Simulation summary

wolframite-type NbInO4, -0.8% strain applied along the [100] axis
functional: DFT (r2SCAN)
E_strained − E_unstrained: 0.388 meV atom⁻¹
uniaxial stress (+ tensile, − compressive): -1.163 GPa

CrSrF4 (space group I4/mcm, No. 140), spin-polarized, FM
functional: DFT (r2SCAN)
cell length a: 5.692 Å
length of lattice vector c: 10.88 Å
mass per unit volume: 4.065 g cm⁻³
avg. NN distance rNN: 2.057 Å
experiment: CrSrF4 (I-4c2): density 4.07 g/cm³ (X-ray density, X-ray diffraction); CrSrF4 (I4/mcm): a = 5.673, c = 10.92 Å (diffraction)

Ti3AlN (space group Pm-3m), +1.2% uniaxial strain along [001]
functional: BLYP
remark: doubtful
E_strained − E_unstrained: -0.294 meV atom⁻¹

ordered TiS0.5Se1.25Te0.25 (space group P3m1, No. 156)
functional: rev-vdW-DF2
density of states N(E) averaged over approximately EF ± 0.4 eV: 0.420 states/eV per atom

C14H22Cl2Cu2N4O2 (space group P-1, No. 2), pressure: 4 GPa
functional: DD-RSH-CAM
theoretical smallest direct gap: 2.396 eV

SnSSe (space group Pm, No. 6)
functional: hybrid DFT (HSE06)
theoretical smallest direct gap: 1.454 eV

MnBaNa2P2O8 (space group P-3m1, No. 164)
functional: revTPSS
maximum site-projected spin moment: 4.488 μ_B

ZnTa3N (space group Cmcm, No. 63)
functional: SevenNet-l3i5 (machine-learned potential)
mean atomic volume: 14.6 Å³/atom

GaAl2PAs2 (space group Imm2, No. 44)
functional: PET-OMat-S (machine-learned potential)
mean atomic volume: 22.7 Å³/atom

GaSc5N6 (space group C2/m, No. 12), under biaxial strain of +3% in the (001) plane
functional: hybrid DFT (HSE06)
mean atomic volume: 11.6 Å³/atom

ScMn2B6 (space group Immm), on the lattice of YMn2B6
functional: LAK
density of states N(E) averaged over approximately EF ± 0.2 eV: 0.301 states/eV per atom
degree of spin polarisation around EF: -3.55 %
maximum site-projected spin moment: 2.306 μ_B

CClN (space group I4mm, No. 107)
functional: r²SCAN+D3(BJ)
remark: doubtful
mean atomic volume: 23.4 Å³/atom
experiment: CClN (Pmmn): volume 21.63 Å³/atom (diffraction)

CuBiO2 (space group Immm)
functional: DFT (r2SCAN)
mean atomic volume: 16.5 Å³/atom

C30H12O4 (space group P-1, No. 2), pressure: 8 GPa
functional: HSE06+D3
theoretical smallest direct gap: 1.740 eV
hole effective mass (harmonic mean over directions): 0.906 m_e
experiment: C30H12O4 (P-1): optical gap 2.2 eV (film, UV-vis absorption onset)

Fe2PrC2 (space group I4/mmm, No. 139)
functional: DFT (PBEsol)
density of states N(E) averaged over approximately EF ± 0.2 eV: 1.727 states/eV per atom
degree of spin polarisation around EF: 77.11 %
maximum site-projected spin moment: 1.854 μ_B

SbTeCl, isolated sheet
functional: DFT (PBEsol)
remark: doubtful
ionisation energy: 5.50 eV

wurtzite MgTe, -1.5% strain applied along the [11-20] axis
functional: r²SCAN0
theoretical VBM–CBM gap: 4.37 eV
experiment: unstrained MgTe (β, wurtzite, P63mc): band gap 3.49 eV (direct)

ordered Ta0.5Nb0.5W3 (space group P4/mmm, No. 123)
functional: vdW-DF3-opt1
formation enthalpy: -0.08 eV atom⁻¹

In4Ba3O9 (space group R32, No. 155)
functional: DFT (PBEsol)
theoretical VBM–CBM gap: 1.68 eV

Zn3PbSSe3 (space group Pmm2, No. 25), +1.5% strain applied along the [010] axis
functional: hybrid DFT (HSE06)
theoretical smallest direct gap: 2.262 eV

Mn2TaHf (space group Cmmm, No. 65)
functional: DFT (r2SCAN)
density of states N(E) averaged over approximately EF ± 0.4 eV: 0.725 states/eV per atom
degree of spin polarisation around EF: -44.51 %
maximum site-projected spin moment: 0.493 μ_B

SnCo4 (space group R-3m, No. 166)
functional: hybrid DFT (HSE06)
theoretical VBM–CBM gap: 0.00 eV

ZrNiCoSi2 (space group F222, No. 22)
functional: hybrid DFT (HSE06)
formation enthalpy: -0.75 eV atom⁻¹

Cu3Mo (space group P63/mmc, No. 194)
functional: DFT (r2SCAN)
density of states N(E) averaged over approximately EF ± 0.2 eV: 0.733 states/eV per atom

Ni5GaSe2 (space group I4/mmm), -2% biaxial strain in the (001) plane
functional: r²SCAN+rVV10
cell length a: 3.478 Å
length of lattice vector c: 18.68 Å
mass per unit volume: 7.661 g cm⁻³
avg. NN distance rNN: 2.338 Å
smallest first-neighbour distance of gallium: 2.459 Å
first-shell Ga bond distance (max.): 2.505 Å

Cd2Mg4S5Se (space group P3m1)
functional: PET-OMat-S (machine-learned potential)
formation enthalpy: -1.14 eV atom⁻¹

m-ZrO2, +4.5% [100]/[010] shear strain
functional: DFT (PBEsol)
E_strained − E_unstrained: 9.639 meV atom⁻¹
shear stress σs: 5.862 GPa

Ta2O5 (space group C2/m, No. 12), +1.2% strain applied along the [100] axis
functional: hybrid DFT (HSE06)
theoretical VBM–CBM gap: 4.61 eV
experiment: unstrained Ta2O5 (phase not stated): band gap 3.9 eV

FeMoV6 (space group P4/mmm, No. 123), (001) plane strained biaxially by +2.4%, remaining dimensions unchanged
functional: DFT (r2SCAN)
theoretical VBM–CBM gap: 0.00 eV

Zn2STe (space group I-42d)
functional: PBEsol+D3(BJ)
electron effective mass m*: 0.12 m_e

AlCuF4 (space group P-43m, No. 215), pressure: 4 GPa
functional: B3LYP
theoretical smallest direct gap: 2.694 eV

GaAl2YN4 (space group Cmmm, No. 65), fixed ScAl2GaN4 cell
functional: DD-r²SCANH
theoretical smallest direct gap: 3.858 eV